{"compound": "Sc2TiAuC", "space_group": "No. 123", "system": "P = 4 GPa", "method": "DFT-PBEsol", "lowest zone-center optical phonon frequency (negative if imaginary) [cm^-1]": 94.77}
{"compound": "HfSnPt2Se8", "space_group": "No. 10", "method": "r2SCAN+D3(BJ)", "lowest zone-center optical phonon frequency (negative if imaginary) [cm^-1]": -62.47}
{"compound": "Zr2MoRu", "space_group": "No. 225", "method": "DFT-PBEsol", "lowest zone-center optical phonon frequency (negative if imaginary) [cm^-1]": 154.2, "e-ph coupling constant": 0.483, "mean free path of electrons at 300 K [nm]": 6.281}
{"compound": "HfTaNbIr", "space_group": "F-43m", "method": "WC", "lowest zone-center optical phonon frequency (negative if imaginary) [cm^-1]": 143.7}
{"compound": "ZnO", "space_group": "F-43m", "system": "+1.5% uniaxial strain along [001]", "method": "DFT-PBEsol", "lowest zone-center optical phonon frequency (negative if imaginary) [cm^-1]": 380.9, "isotropic average of the lattice thermal conductivity tensor at 300 K [W/m·K]": 50.98, "300 K lattice thermal conductivity (LTC) transverse to the c axis [W/m·K]": 50.23, "c-axis κ_lat at 300 K [W/m·K]": 52.46, "isotopically pure lattice thermal conductivity κ_pure at 300 K, averaged over x, y and z [W/m·K]": 57.06, "measured": "unstrained ZnO (P63mc): thermal conductivity 60 W/(m K) (300 K), thermal conductivity 54 W/(m K) (single crystal, along c, 300 K); unstrained ZnO (wurtzite, P63mc): thermal conductivity 60 W/(m K) (in the basal plane)"}
{"compound": "Cu2GeS2Se", "space_group": "No. 44", "system": "biaxial ε∥ = +1%, (001) plane", "method": "DFT (r2SCAN)", "lowest zone-center optical phonon frequency (negative if imaginary) [cm^-1]": 67.99}
{"compound": "Y2ZnIn", "space_group": "No. 123", "system": "+2.4% uniaxial strain parallel to [001]", "method": "DFT-PBEsol", "lowest zone-center optical phonon frequency (negative if imaginary) [cm^-1]": 101.0}
{"compound": "Ca3Zn3BiP2H3", "space_group": "No. 146", "method": "DFT (r2SCAN)", "lowest zone-center optical phonon frequency (negative if imaginary) [cm^-1]": 73.66, "mean electronic dielectric constant ε∞": 9.624, "zero-frequency electronic refractive index (directional average)": 3.102, "ne − no": -0.299}
{"compound": "Mg2HgZn2Te5", "space_group": "R3m", "system": "at 2 GPa", "method": "DFT (r2SCAN)", "lowest zone-center optical phonon frequency (negative if imaginary) [cm^-1]": 15.20}
{"compound": "ScMo2B4", "space_group": "Immm", "method": "DFT-PBEsol", "lowest zone-center optical phonon frequency (negative if imaginary) [cm^-1]": 193.4, "e-ph coupling constant": 0.396, "mean free path of electrons at 300 K [nm]": 9.519}
{"compound": "InAl2BN4", "space_group": "No. 111", "system": "+1.2% uniaxial strain parallel to [001]", "method": "DFT (r2SCAN)", "lowest zone-center optical phonon frequency (negative if imaginary) [cm^-1]": 213.7, "isotropic average of the lattice thermal conductivity tensor at 300 K [W/m·K]": 40.58, "300 K lattice thermal conductivity (LTC) transverse to the c axis [W/m·K]": 42.77, "c-axis κ_lat at 300 K [W/m·K]": 36.21, "isotopically pure lattice thermal conductivity κ_pure at 300 K, averaged over x, y and z [W/m·K]": 40.90}
{"compound": "GeTa2C2Sn", "space_group": "No. 119", "method": "hybrid DFT (HSE06)", "lowest zone-center optical phonon frequency (negative if imaginary) [cm^-1]": -87.50}